First-principles data

Q: What does GGA-PBE give for HfZrSi2 (space group No. 11)?
A: The density of electronic states g(E) within roughly 0.2 eV on either side of the Fermi level is 0.235 states/eV per atom.

Q: What does GGA-PBEsol give for NbW2Mo2 (space group Fmmm) (+1% biaxial strain in the (100) plane)?
A: The unit-cell parameter a is 3.138 Å, the b is 4.520 Å, the length of lattice vector c is 22.66 Å, the calculated density is 13.48 g/cm^3, the avg. NN distance r_NN is 2.723 Å and the shortest center-to-vertex distance in the Nb coordination polyhedron is 2.751 Å.

Q: What does optB88-vdW give for MoWS4 (space group No. 164)?
A: The atomic volume is 18.3 Å³/atom.

Task: estimate the PBE+D3(BJ) result for LiCaHSiO4 (space group P21).
Answer: electron effective mass m* 0.50 m_0

Q: What does PW91 give for AgS (space group C2/c)?
A: The density of electronic states g(E) within roughly 0.4 eV on either side of the Fermi level is 0.409 states/eV per atom.

Task: estimate the r²SCAN result for ThCs2F6 (space group No. 189).
Answer: lowest ω_opt(Γ) (< 0 if imaginary) 41.56 1/cm, average high-frequency dielectric constant 2.413, long-wavelength refractive index n_∞ averaged over polarisation directions 1.554 and Δn (n_e − n_o) 0.024
Experimentally, ThCs2F6 (phase not stated) has a refractive index of 1.506 (at 589 nm, greatest principal value).

Task: estimate the r²SCAN result for GaAl2InN3Sb (space group No. 1).
Answer: atomic volume 15.6 Å³/atom

Task: estimate the GGA-PBEsol result for Cu2SeTe (space group P-6m2).
Answer: density of electronic states g(E) within roughly 0.2 eV on either side of the Fermi level 0.564 states/eV per atom and mean carrier speed at the Fermi energy 6.238 10⁵ m/s

Task: estimate the r2SCAN+rVV10 result for In3Te4 (space group No. 166) ((0001)-plane biaxial strain: +1.6%).
Answer: density of electronic states g(E) within roughly 0.2 eV on either side of the Fermi level 0.216 states/eV per atom

Q: What does rev-vdW-DF2 give for Pb4SSe2Te (space group No. 25) ((001)-plane biaxial strain: -1.5%)?
A: The energy difference ΔE with respect to the unstrained lattice is 4.833 meV per atom and the mean in-plane stress (negative in compression) is -1.741 GPa.

Q: What does GGA-PBEsol give for ZnHgTe2 (space group No. 156) (+0.5% uniaxial deformation along [0001])?
A: The atomic volume is 31.3 Å³/atom.

Q: What does PET-MAD-S 1.6+D3(BJ) (machine-learned potential) give for GeSiO4 (space group No. 65) ((100)-plane biaxial strain: -1%)?
A: The energy difference ΔE with respect to the unstrained lattice is 3.811 meV per atom and the mean in-plane stress (negative in compression) is -7.409 GPa.

Task: estimate the GGA-PBE result for c-boron phosphide.
Answer: Hill-averaged shear modulus G_H 161.7 GPa, isotropic Young's modulus in the Voigt–Reuss–Hill (VRH) scheme 364.4 GPa, C11 339.7 GPa, C12 74.02 GPa and C44 184.4 GPa
In experiments on it, the shear modulus is 136 GPa, the Young's modulus is 324 GPa, the C11 is 315 GPa (cubic, single crystal, 298 K), the C12 is 100 GPa (293 K) and the C44 is 190 GPa (single crystal, picosecond interferometry at room temperature).

Task: estimate the PBE+D3(BJ) result for Ga2AlN3 (space group P63mc).
Answer: hole effective mass (harmonic mean over directions) 0.552 m_0

Task: estimate the MACE-MPA-0 (machine-learned potential) result for PZT 50/50 (Pb2ZrTiO6) (space group No. 160).
Answer: atomic volume 14.1 Å³/atom

Task: estimate the LDA (VWN) result for Zn3AuMn4 (space group No. 123) (under uniaxial strain of +1% in the [100] direction, other dimensions fixed).
Answer: calculated E_gap 0.00 eV